With SevenNet-l3i5 (machine-learned potential), we obtain for Cd4SSeTe2 in P4/mmm a mean atomic volume of 25.7 Å3/atom.

Calculations on Al6Co2RhRu3 in Cm (-2.4% (001) biaxial strain) with DFT (PBE) yield a mean atomic volume of 12.5 Å3/atom.

As measured, LaH2 (Fm-3m) has a volume of 15.09 Å³/atom (diffraction). Calculations on cubic lanthanum dihydride with MACE-MPA-0 (machine-learned potential) yield a mean atomic volume of 14.8 Å3/atom.

Calculations on TiSiO4 in Pnc2 (-1% biaxial strain in the (001) plane) with SevenNet-l3i5 (machine-learned potential) yield a strain energy of 2.758 meV atom⁻¹ and a mean in-plane stress (negative in compression) of -4.861 GPa.

With DFT (r2SCAN), we obtain for ZnCdSeTe in R3m a ΔEf of -0.67 eV per atom.

Calculations on perovskite AlTi3N (+1.5% equibiaxial strain in (001), other strain components zero) with MACE-MPA-0 (machine-learned potential) yield a strain energy of 6.532 meV atom⁻¹ and a mean in-plane stress (negative in compression) of 4.753 GPa.

With DFT (PBE), we obtain for GeSnBr2I2 in R3m (uniaxial strain ε = +1.2% along [1-100]) a calculated E_gap of 1.78 eV.

When unstrained WS2 (P63/mmc) is measured, the band gap is 1.35 eV (indirect, bulk). Calculations on tungsten disulfide in P63/mmc (+3.6% (0001) biaxial strain) with PBEsol0 yield a calculated E_gap of 1.70 eV.

Calculations on Mo5Ti3N8 in Pmm2 (uniaxial strain ε = -1.5% along [001]) with PET-MAD-S 1.6 (machine-learned potential) yield a strain energy of 2.869 meV atom⁻¹ and a uniaxial stress (tension positive) of -5.965 GPa.

Calculations on GeSi3 in Fmm2 (-1% biaxial strain in the (100) plane) with Tersoff (force field) yield a mean atomic volume of 21.6 Å3/atom.

Calculations on MnFe2Ni3 in C2/m (-1.5% biaxial strain in the (100) plane) with DFT-LDA yield a magnetization M of 1.30 Bohr magnetons per atom.

Calculations on Ti3VO8 in Cm (-2% biaxial strain in the (001) plane) with DFT (r2SCAN) yield a calculated E_gap of 0.77 eV.